Simulation summary

compound & space group & system & method & remark & result & experiment \\
\hline
BiSbO4 & Cmmm & uniaxial strain ∥ [001]: +2.4% & DFT-LDA & - & calculated bandgap 0.62 eV & - \\
InBN2 & Amm2 & - & rev-vdW-DF2 & - & mean atomic volume 11.9 Å3/atom & - \\
Ni2OSI2 & Pmm2 & +3.6% shear deformation between [010] and [001] & DFT-LDA & - & density of states within about 0.2 eV of the Fermi energy 0.546 states/eV per atom & - \\
ordered Cd0.5Zn0.5O & R3m & - & PET-OMAD-S (machine-learned potential) & - & wavenumber of the lowest-lying optical phonon at the Brillouin zone centre (negative if imaginary) 60.21 cm^-1 & - \\
ZrSnS4 & Pc & - & SevenNet-l3i5 (machine-learned potential) & without LO-TO splitting & top zone-centre optical mode 336 cm^-1 & - \\
Nb2CS MAX phase & P63/mmc & - & r2SCAN meta-GGA & - & ρ_calc 6.919 g/cm^3; mean nearest-neighbour distance 2.311 Å; lattice parameter along the a axis 3.323 Å; unit-cell edge length c 11.54 Å; Nb-site bond length averaged over the 3 nearest neighbours 2.205 Å & a = 3.278, c = 11.49 Å (powder XRD) \\
V2MnGeP & P6_3/mmc & - & DFT (PBE) & - & magnetization M 0.00 Bohr magnetons per atom & - \\
ordered Hf0.5Ti0.5Ge & Pmma & uniaxial strain ∥ [001]: -2.4% & DFT (PBEsol) & - & density of states within about 0.2 eV of the Fermi energy 0.490 states/eV per atom; uniaxial normal stress (compression negative) -2.132 GPa & - \\
NaBaCeSbO6 & F-43m & - & DFT (PBEsol) & doubtful & harmonic mean of the directional hole effective masses 1.758 mₑ & - \\
CdI2-type MgI2 & P-3m1 & -2% biaxial strain in the (0001) plane & PBE+D3(BJ) & - & harmonic mean of the directional hole effective masses 0.668 mₑ; strain energy 5.363 meV per atom; mean biaxial stress (tension positive) -1.308 GPa & - \\
WMoRu6 & P-6m2 & - & DFT (PBE) & - & density of states within about 0.2 eV of the Fermi energy 1.009 states/eV per atom & - \\
MnTe & P63/mmc & +1% biaxial strain in the (11-20) plane & DFT-LDA & - & ⟨vF⟩ 3.201 10⁵ m/s; largest local magnetic moment (spin contribution) 4.215 Bohr magnetons; strain energy 1.034 meV per atom; mean biaxial stress (tension positive) 0.936 GPa & MnTe (P63/mmc): ordered moment = 4.62 μB (for Mn, at 2 K, by neutron diffraction, on a single crystal) \\
PbFCl & P6_3/mmc & uniaxial strain ∥ [0001]: -0.5% & SCAN & doubtful & electron effective mass m* 0.42 mₑ & - \\
Ga2AlSb3 & I-4m2 & +2.25% shear strain between [110] and [001] & PET-OMAD-S (machine-learned potential) & - & strain energy 1.649 meV per atom; shear stress component 0.810 GPa & - \\
Hg2BrI & I4mm & - & r2SCAN meta-GGA & - & mean atomic volume 34.8 Å3/atom & - \\
CoC2N2S2 & - & 2D sheet & DFT-LDA & - & magnetization M 0.14 Bohr magnetons per atom & - \\
La2FeAlO6 & P4/mmm & P = 10 GPa & CHGNet 0.3.0 (machine-learned potential) & - & mean atomic volume 11.1 Å3/atom & - \\
cubic perovskite BaRuO3 & Pm-3m & - & HSE06 hybrid DFT & doubtful & magnetization M 0.40 Bohr magnetons per atom & saturation moment per atom = 0.16 μB (3C cubic perovskite) \\
Fe2Si & P63/mmc & at 1.5 GPa & optB88-vdW & - & magnetization M 1.02 Bohr magnetons per atom & - \\
Ca2Zn3O5 & R3m & - & MACE-MPA-0 (machine-learned potential) & - & formation energy -2.03 eV per atom & - \\
Ru2Ni & P6_3/mmc & - & DFT (PBEsol) & - & formation energy 0.09 eV per atom & - \\
ReSeTe & - & sheet, on the lattice of WSeTe & DFT-LDA & - & vacuum work function 3.92 eV & - \\
Fe2Co3Ni3 & Pmmm & (001) in-plane biaxial strain of +4.5% & DFT (PBEsol) & - & lattice parameter along the a axis 3.631 Å; lattice parameter b 3.668 Å; unit-cell edge length c 6.500 Å; ρ_calc 8.910 g/cm^3; mean nearest-neighbour distance 2.433 Å; smallest first-neighbour distance of iron 2.427 Å & - \\
Sn6C5 & C2/m & +6.75% shear strain between [010] and [001] & DFT (PBEsol) & - & density of states within about 0.4 eV of the Fermi energy 0.291 states/eV per atom; strain energy 13.89 meV per atom; shear stress component 4.291 GPa & - \\